When EuSrO2 (space group P2/m) is calculated with LDA, the density of electronic states g(E) within roughly 0.4 eV on either side of the Fermi level is 0.603 states/eV per atom, the spin polarisation near the Fermi level is 78.63 % and the maximum atom-resolved spin moment is 6.694 μ_B.
When ordered Ge1.5Si1.5N4 (space group C2, no. 5) is calculated with SevenNet-0 (machine-learned potential), the heat of formation is -0.6 eV per atom.
We ran rev-vdW-DF2 on MnSTe (space group P-6m2, no. 187) and found that its net magnetic moment μ is 0.4 μB/atom.
When AlIn3Y2N6 (space group Pmm2, no. 25) (at 4 GPa) is calculated with PET-MAD-S 1.6 (machine-learned potential), the V/N is 12 A^3/atom.
We ran GGA-PBEsol on Cs2PbSnCl6 (space group P4/mmm) and found that its V/N is 36 A^3/atom.
We ran GGA-PBEsol on Ti2Zr3HfN6 (space group Amm2, no. 38) (+1.5% (001) biaxial strain) and found that its density of electronic states g(E) within roughly 0.4 eV on either side of the Fermi level is 0.372 states/eV per atom, its energy relative to the unstrained structure is 9.454 meV per atom and its mean in-plane stress σ∥ (positive = tensile) is 8.901 GPa.
We ran HSEsol on Sr2NaSiBr (space group P4mm, no. 99) and found that its calculated bandgap is 0.0 eV.
When silica (space group Ima2, no. 46) is calculated with GGA-PBE, the calculated direct band gap is 5.929 eV. Experimentally, SiO2 (P42/mnm) has an optical gap of 8.75 eV (single crystal, 290 K, optical absorption threshold).
When rutile-type rhodium dioxide ([110] axis strained uniaxially by +0.75%) is calculated with GGA-PBEsol, the density of electronic states g(E) within roughly 0.2 eV on either side of the Fermi level is 0.600 states/eV per atom, the energy relative to the unstrained structure is 0.663 meV per atom and the applied uniaxial stress (σ > 0 for tension) is 3.083 GPa.
When NiAg (space group R-3m) is calculated with GGA-PBEsol, the mass density is 10.20 g/cm³, the average distance from each atom to its closest neighbor is 2.662 angstrom, the a is 2.691 angstrom, the cell parameter along the c axis is 12.97 angstrom and the mean distance d_avg of the 12 nearest atoms from the Ag site is 2.676 angstrom.
We ran PBE+D3(BJ) on 6H-cadmium iodide (space group P-3m1, no. 164) (+3% (0001) biaxial strain) and found that its lowest zone-center optical phonon frequency (negative if imaginary) is 13.53 cm-1.
When Sn8AgAu (space group C222, no. 21) (with the lattice vectors of AuCuSn8) is calculated with GGA-PBEsol (remark: doubtful), the density of electronic states g(E) within roughly 0.2 eV on either side of the Fermi level is 0.445 states/eV per atom.
We ran rSCAN on monoclinic indium germanate (at 6 GPa) and found that its V/N is 13 A^3/atom. Measurements on In2Ge2O7 (C2/m) at ambient pressure find a volume of 12.54 Å³/atom (diffraction).
When Al2EuSi2 (space group P-3m1, no. 164) ([0001] axis strained uniaxially by +1.5%) is calculated with LDA, the net magnetic moment μ is 1.4 μB/atom. When unstrained Al2EuSi2 (P-3m1) is measured, the saturation moment per atom is 1.4 μB (single crystal, in a saturating field, 2 K, SQUID magnetisation).
We ran GW (G0W0 from PBE) on wurtzite aluminum antimonide and found that its calculated bandgap is 1.7 eV. Measurements on AlSb (zincblende, F-43m) find a band gap of 1.6 eV (0 K).
We ran r²SCAN on TiNbMo2 (space group Imm2) (+1.6% uniaxial strain along [100]) and found that its largest Ti–ligand distance in the first coordination shell is 3.239 angstrom and its average Poisson strain is -0.497 %.